Calculated properties

DFT (PBE) predicts that cobalt monoboride (CoB) in Pnma, no. 62 has a density of 7.13 g/cm³, a cohesive energy of 5.73 eV/atom and a states at Fermi level of 0.78 per eV per atom. Experimentally, CoB (Pnma) has a density of 7.25 g/cm³ (291 K).
r2SCAN meta-GGA gives Ag3LiSeS in P-6m2, no. 187 a formation energy of -0.41 eV/atom.
r²SCAN+rVV10 predicts that AgI2O6 in P21/c, no. 14 has a calculated band gap of 0.88 eV.
r2SCAN meta-GGA gives SnIrEu2 in R3m, no. 160 a formation energy of -0.49 eV/atom.
r²SCAN+rVV10 gives cadmium antimonide (CdSb) in Pbca, no. 61 a formation energy of -0.08 eV/atom. In experiments on it, the formation enthalpy is -15.1 kJ/mol (298 K).
HSE06 hybrid DFT gives zircon-type calcium chromate a calculated band gap of 3.84 eV.
r2SCAN meta-GGA predicts that FeF3 in Cmmm has a largest atomic moment of 3.98 μB, a magnetisation of 0.00 T and a lead of parallel spins over the best other order of -162 meV per magnetic atom. When FeF3 (R-3c) is measured, the saturation magnetisation is 0.004 T (300 K, weak ferromagnetic moment). When FeF3 (pyrochlore, Fd-3m) is measured, the ordered moment is 3.32 μB (for Fe, neutron diffraction).
PBEsol+DMFT at 600 K with a fixed double counting gives OsMn in Pnma, no. 62 (double counting: fixed, kelvin: 600) a magnetic ions' share of the states at the poorer edge of the gap by DMFT, taken as 0 if there is no gap or a wide band sets it of 0.0 %.
r2SCAN meta-GGA gives CoBO3 in P21/c, no. 14 a magnetic moment of 0.00 μB/atom.
HSE06 hybrid DFT predicts that ZrMg2I6 in P21/m, no. 11 has a calculated band gap of 0.48 eV.
r2SCAN meta-GGA gives Ni5Gd in F-43m, no. 216 a largest atomic moment of 7.10 μB, a magnetisation of 0.67 T, a size of the spin polarisation at Fermi level of 83 % and a lead of parallel spins over the best other order of -13 meV per magnetic atom. Experimentally, Ni5Gd (P6/mmm) has a saturation moment per atom of 1.087 μB (polycrystal, 2 K, SQUID magnetometry up to 7 T).
r²SCAN+rVV10 gives TlAs2O6 in P-31m a bulk modulus of 105 GPa.